Simulation summary

We ran MACE-MPA-0 (machine-learned potential) on cubic V2MoMn in F-43m, No. 216 and found that its cell volume per atom is 13.3 A^3/atom.

We ran r2SCAN+D4 on orthorhombic La2CuSbS5 in Ima2, No. 46 and found that its cell volume per atom is 21.3 A^3/atom.

We ran LDA on rhombohedral In7As3Sb4 in R3m, No. 160 and found that its cell volume per atom is 31.3 A^3/atom.

We ran HSEsol on LaOBr in P4/nmm and found that its cell volume per atom is 20.7 A^3/atom. Measurements on it find a volume of 21.07 Å³/atom (diffraction).